First-principles data

Compound & Space group & System & experiment & Theory & Remark & Result \\
\hline
TiTe & Pnma & - & - & r²SCAN & - & largest atom-resolved magnetic moment 1.14 Bohr magnetons; μ_0M_s 0.00 T; modulus of the electron spin polarization P(E$_F$) 0.00 %; energy change from FM to the most stable non-FM ordering -44 meV per magnetic atom \\
Ca$_5$VO$_6$ & C2/m & - & - & Boltzmann equation in the hybrid HSE06 & without scattering by spins & ratio of κ$_L$ along the most conductive direction to that along the least conductive at 300 K (Boltzmann transport, HSE06) 1.16; phonon thermal conductivity κ$_{ph}$ in the direction where it is lowest, from the Boltzmann equation with HSE06 at 300 K 14.87 W/m-K; directionally averaged HSE06 κ$_L$ at 300 K 15.9 W/m-K \\
Mn$_5$B$_3$ & I4/mcm & - & - & r²SCAN & - & modulus of rigidity (G) 167 GPa; Young's modulus E 389 GPa \\
Y3Bi2Te & P-3m1 & - & - & r²SCAN+rVV10 & - & magnetization M 0.00 μB per atom \\
TiS$_2$ & Pnma & - & TiS2 (P-3m1): electronic permittivity = 13.7 (in the basal plane, infrared reflectivity) & r²SCAN & - & electronic dielectric permittivity ε$_{el}$ (r2SCAN meta-GGA) 20.01 \\
BaFe(PO$_4$)$_2$ & C2/m & - & - & r²SCAN+U & - & mean atomic volume 13.5 Å3/atom \\
Ca$_2$Ga$_2$SiO$_6$(OH)$_2$ & I$\bar{4}$2m & - & - & HSE & - & computed min. direct gap 5.57 eV \\
BaAg$_2$SnS$_4$ & I222 & - & volume = 24.78 Å³/atom (diffraction) & r²SCAN & - & mean atomic volume 25.4 Å3/atom \\
LaPd$_5$ & P6/mmm & (20$\bar{2}$1) surface & - & r²SCAN & - & workfunction 4.07 eV \\
NaTc$_3$As$_2$ & C2/m & - & - & r²SCAN & - & E$_f$ -0.32 eV per atom \\
NaCl-type SnSb & - & (210) surface & - & r²SCAN & - & specific surface energy 0.45 J m-2 \\
ZrV3O9 & C2/c & - & - & r²SCAN+U & - & min. optical phonon freq. (Γ point) 51 cm^-1 \\
LiCaCrF$_6$ & P$\bar{3}$1c & - & - & r²SCAN+U & the magnetic order is undecided & magnetization M 0.33 μB per atom \\
TaNiAl & Amm2 & (010) surface & - & r²SCAN & - & workfunction 4.53 eV \\
RbBa$_4$Sb$_3$O & I4/mcm & - & - & HSE & - & computed min. direct gap 1.66 eV \\
Sc4SeS5 & C2/m & - & - & r²SCAN & - & mass density 3.14 g/cm^3; energy relative to competing phases 95 meV/atom; atomization energy per atom 5.39 eV per atom \\
NaRh$_6$As$_4$ & P$\bar{6}$m2 & - & - & r²SCAN & - & width of the photon-energy range with indefinite permittivity 0.00 eV; chroma in the L*a*b* color space 2; CIE 1976 lightness (L*) 76; a* 1; CIE b* -2; lowest of the three principal plasma energies 2.60 eV \\
Bi$_3$O$_2$S$_3$ & I4/mmm & - & - & r²SCAN+rVV10 with the gap of HSE06, with independent particles & - & optical constant k of the film at 248 nm 2.00; film refractive index at 248 nm 2.93 \\
melilite-type Er$_2$Be$_2$GeO$_7$ & - & - & - & r²SCAN & - & mean free path above which phonons carry half of the heat at 300 K (Boltzmann transport, r²SCAN) 74.2 nm; mean κ$_{lat}$ at 300 K with no phonon–isotope scattering (r2SCAN phonon BTE) 4.44 W/m-K; relative weight of four-phonon processes in the scattering of heat-conducting phonons at 300 K (r2SCAN Boltzmann transport) 10.1 % \\
YCuSi$_2$ & Cmcm & (111) surface & - & r²SCAN & - & specific surface energy 1.08 J m-2 \\
BaP$_4$Te$_2$ & Pnma & - & - & r²SCAN+rVV10 & - & E$_f$ -0.64 eV per atom \\
GaP & - & carriers: holes & - & PBEsol, with the gap widened to HSE06's & - & electronic part of the relative permittivity after widening the bandgap to that of HSE06 9.5; static dielectric constant ε$_0$ with a scissor correction to the HSE06 gap 11.5 \\
Hf$_2$CuGa$_3$ & Cm & (20$\bar{1}$) surface & - & r²SCAN & - & specific surface energy 1.66 J m-2 \\
Sc$_5$Sb$_4$Se & Immm & - & - & Eliashberg theory (on r²SCAN's linear response, with PBEsol's spin-orbit correction) & - & electronic heat capacity coefficient calculated with r2SCAN, after any correction for spin-orbit interaction 7.78 mJ/(mol K²); anisotropic Eliashberg Tc with the r2SCAN functional (incl. SOC correction, if any) 0.0 K; dimensionless e-ph coupling constant 0.19; superconducting transition temperature from isotropic Eliashberg theory 0.0 K; λ × mean-squared phonon energy from r2SCAN (SOC correction included, if any) 83 meV²; r2SCAN logarithmically averaged phonon energy ħω_log, with the spin-orbit coupling correction if any 18.2 meV \\